DFT results

the RPA on the volume (on r2SCAN's orbitals) run on alpha-quartz SiO2 in P3221 finished: RPA equilibrium volume = 12.63 A^3/atom; vs experiment: volume = 12.56 Å³/atom (298 K, diffraction)
the RPA on the volume (on r2SCAN's orbitals) run on tetragonal Th3OsC3 in P4/mmm finished: RPA equilibrium volume = 18.65 A^3/atom
the RPA on the volume (on r2SCAN's orbitals) run on rhombohedral Sc4P3Te in R-3m finished: RPA equilibrium volume = 20.09 A^3/atom
the RPA on the volume (on r2SCAN's orbitals) run on K2Al2O(OH)6 in Aea2 finished: RPA equilibrium volume = 11.25 A^3/atom
the RPA on the volume (on r2SCAN's orbitals) run on orthorhombic Pt2HfSi in Pnma finished: RPA equilibrium volume = 15.94 A^3/atom
the RPA on the volume (on r2SCAN's orbitals) run on orthorhombic Mg2ZnS3 in Cmc21 finished: RPA equilibrium volume = 21.53 A^3/atom
the RPA on the volume (on r2SCAN's orbitals) run on rhombohedral Li2Mg3Cl8 in R-3m finished: RPA equilibrium volume = 21.15 A^3/atom
the RPA on the volume (on r2SCAN's orbitals) run on MgHgF4 in C2/c finished: RPA equilibrium volume = 12.84 A^3/atom
the RPA on the volume (on r2SCAN's orbitals) run on monoclinic LiBeN in P21/c finished: RPA equilibrium volume = 8.41 A^3/atom; vs experiment: volume = 8.58 Å³/atom (diffraction)
the RPA on the volume (on r2SCAN's orbitals) run on rhombohedral Nb2Cu2Be15 in R-3m finished: RPA equilibrium volume = 9.21 A^3/atom
the RPA on the volume (on r2SCAN's orbitals) run on LiTaO2 in P63/mmc finished: RPA equilibrium volume = 9.45 A^3/atom
the RPA on the volume (on r2SCAN's orbitals) run on orthorhombic Th2Al3Si in Pmm2 finished: RPA equilibrium volume = 22.19 A^3/atom